Computed values

According to optB86b-vdW, RuAl (P3m1) has a cell volume per atom of 14.3 Å³/atom. Measurements on RuAl (Pm-3m) find a volume of 13.39 Å³/atom (diffraction).

At the HSE06@PBE level, Sr$_2$ZnN$_2$ (I4/mmm, tetragonal) (under 20 GPa) shows a theoretical E$_g$ of 1.35 eV.